DFT results

When the (001) surface of rock-salt SnSe [Fm-3m] (8.9 Å film) is calculated with DFT-PBE, the electron affinity is 3.99 eV. As measured, SnSe (orthorhombic (GeS-type, Pnma)) has an electron affinity of 4.03 eV ((100) face, photoemission plus optical absorption).
When the (311) surface plane of fluorite-type strontium fluoride (13.9 Å thick) is calculated with LAK (remark: doubtful: the cell's symmetry or starting geometry may have kept it from a lower structure), the calculated smallest direct gap is 6.029 eV.